DFT results

We ran GGA-PBEsol on magnesium orthogermanate (P-3m1) (on the lattice of Mg2SiO4) (remark: without LO-TO splitting) and found that its highest-frequency Γ mode without LO–TO splitting is 843 1/cm. In the lab, unstrained Mg2GeO4 (Fd-3m) shows a highest zone-centre phonon of 777 cm⁻¹ (powder, Raman).

When Fr2AgBiCl6 (Fm-3m) is calculated with r²SCAN, the mean atomic volume is 32 Å3/atom.